Simulation summary

| crystal | space group | case | measured | method | remark | highest zone-center phonon [cm⁻¹] |
|---|---|---|---|---|---|---|
| CoAsO4 | C2/m, No. 12 | biaxially strained by +1.2% in the (100) plane | - | rVV10 | without LO-TO splitting | 612 |
| Ca3SeC3 | Cmmm, No. 65 | under uniaxial strain of +1.5% in the [010] direction, other dimensions fixed | - | DFT-PBEsol | without LO-TO splitting | 1653 |
| Ba3SnS4 (barium tin sulfide) | Pmm2, No. 25 | - | - | PET-OMAD-S (machine-learned potential) | without LO-TO splitting | 247 |
| Na2CuAs (sodium copper arsenide) | Cmcm, No. 63 | under uniaxial strain of +2% in the [001] direction, other dimensions fixed | - | DFT-r2SCAN | without LO-TO splitting | 290 |
| CsKAg2O4 (cesium potassium silver oxide) | C2, No. 5 | - | - | r²SCAN+D3(BJ) | without LO-TO splitting | 597 |
| In2Se (indium selenide) | P-3m1, No. 164 | - | - | PET-OMAD-S (machine-learned potential) | without LO-TO splitting | 123 |
| MgTiO3 | Cmcm | on the lattice of MgSiO3 | unstrained MgTiO3 (R-3): highest zone-centre phonon 714 cm⁻¹ (powder, 293 K, Raman spectroscopy) | DFT-r2SCAN | without LO-TO splitting | 902 |
| LiSnAs (lithium tin arsenide) | R-3m, No. 166 | - | - | DFT (LDA) | without LO-TO splitting | 356 |
| CrC (chromium carbide) | Cmcm, No. 63 | - | - | DFT-PBEsol | without LO-TO splitting | 672 |
| intermetallic LiHfCu4 | F-43m, No. 216 | - | - | DFT-HSE06 | without LO-TO splitting | 357 |
| intermetallic Mg2Zr3Cu | P4/mmm, No. 123 | - | - | MACE-MPA-0 (machine-learned potential) | without LO-TO splitting | 223 |
| Be2ZnSe3 (beryllium zinc selenide) | Cc, No. 9 | biaxially strained by +3.6% in the (001) plane | - | DFT-PBEsol | without LO-TO splitting | 513 |
| Cu2ZnI4 (copper zinc iodide) | I-42m, No. 121 | - | - | DFT-PBEsol | without LO-TO splitting | 175 |
| CdZn6S7 (cadmium zinc sulfide) | R3m, No. 160 | +5.4% [11-20]/[0001] shear strain | - | PET-OMat-S (machine-learned potential) | without LO-TO splitting | 330 |
| CdBeZn2S4 (cadmium beryllium zinc sulfide) | P3m1, No. 156 | +6.75% [1-100]/[0001] shear strain | - | DFT-r2SCAN | without LO-TO splitting | 590 |
| intermetallic RuRh2Pt | I-4m2, No. 119 | +1% [001] uniaxial strain | - | DFT-HSE06 | without LO-TO splitting | 216 |
| PbZn4Te3Se2 | C2/m, No. 12 | - | - | PET-MAD-S 1.6 (machine-learned potential) | without LO-TO splitting | 175 |
| Sr6S5Te | C2/m, No. 12 | in the unit cell of Ba6S5Te | - | DFT-PBEsol | without LO-TO splitting | 192 |
| Sc2ZrTiAg8 | I4/mmm | - | - | DFT-r2SCAN | without LO-TO splitting | 235 |
| PbZn4SSe4 | I-4m2, No. 119 | - | - | PET-OMAD-S+D3(BJ) (machine-learned potential) | without LO-TO splitting | 300 |
| Sc3ZnC | P63/m | - | - | MACE-MPA-0 (machine-learned potential) | doubtful; without LO-TO splitting | 516 |
| intermetallic ZrMnZn4 | F-43m, No. 216 | - | - | DFT-PBEsol | without LO-TO splitting | 343 |
| Ba2GeO4 | I4/mmm, No. 139 | under uniaxial strain of +2% in the [001] direction, other dimensions fixed | - | DFT-r2SCAN | without LO-TO splitting | 515 |
| 1T-SiTe2 | - | -2% [11-20] uniaxial strain | - | HSE06+D3(BJ) | without LO-TO splitting | 358 |
| intermetallic SrMgZn2Al2 | P-3m1, No. 164 | - | - | MACE-MPA-0 (machine-learned potential) | without LO-TO splitting | 246 |
| B2 PdCu | - | - | - | DFT-PBEsol | without LO-TO splitting | 223 |
| Ca2HgP2 (calcium mercury phosphide) | I4/mmm, No. 139 | - | - | SOGGA | without LO-TO splitting | 354 |
| Rb2InBiI6 (rubidium indium bismuth iodide) | R3, No. 146 | at 4 gigapascals | - | DFT-r2SCAN | without LO-TO splitting | 138 |
| InGa4Sb5 (indium gallium antimonide) | I-4m2, No. 119 | - | - | DFT-PBEsol | without LO-TO splitting | 219 |
| 2H-WSe2 | P63/mmc | +6.75% shear strain between [1-100] and [11-20] | unstrained WSe2 (P63/mmc): highest zone-centre phonon 310 cm⁻¹ (resonant Raman scattering) | HSE06+D3 | without LO-TO splitting | 323 |
| PtGe2 (platinum germanide) | Pnnm, No. 58 | (001) biaxial strain, ε∥ = +2%, ε⊥ = 0 | - | DFT-PBEsol | without LO-TO splitting | 235 |
| intermetallic BaAgGa | P4/nmm, No. 129 | - | - | PET-OMat-S (machine-learned potential) | without LO-TO splitting | 134 |